Calculated properties

At the optB88-vdW level, L10 FePt in P4/mmm shows a volume of 14 Å³ per atom. Measurements on it find a volume of 13.80 Å³/atom (diffraction).
At the PET-OMat (a learned potential that was trained on PBE), at its own relaxed structure and not DFT's level, Heusler Ru2MnSi in Fm-3m shows a volume of 13 Å³ per atom.
At the rev-vdW-DF2 level, siderite (FeCO3) in R-3c shows a volume of 10 Å³ per atom. Experimentally, it has a volume of 9.77 Å³/atom (diffraction).
At the PBE+D3 level, alpha-Al shows a volume of 16 Å³ per atom. In experiments on Al (Fm-3m), the volume is 16.60 Å³/atom (diffraction).
According to BLYP, monoclinic perovskite MnBiO3 in C2/c has a volume of 14 Å³ per atom.
According to HSE06+D3, CsCl-type AlRh has a volume of 13 Å³ per atom.
At the PET-OMat (a learned potential that was trained on PBE), at its own relaxed structure and not DFT's level, FeB-type TiB shows a volume of 11 Å³ per atom. When it is measured, the volume is 10.67 Å³/atom (diffraction).
At the PET-OMat (a learned potential that was trained on PBE), at its own relaxed structure and not DFT's level, FeGe2 in I4/mcm shows a volume of 15 Å³ per atom.